Mg3Pd3Zn2 (space group Immm)
functional: DFT-r2SCAN
Pd 4d contribution to N(EF) in states per eV per Pd atom: 0.099
Zn 3d contribution to N(EF) in states per eV per Zn atom: 0.004

tetragonal lanthanum orthovanadate (space group P4/nbm)
functional: DFT-HSE06
calculated Eg^dir: 4.09 eV
calculated band-gap energy (incl. SOC): 4.04 eV
expt.: LaVO4 (monoclinic monazite, P21/c): band gap 3.5 eV (powder)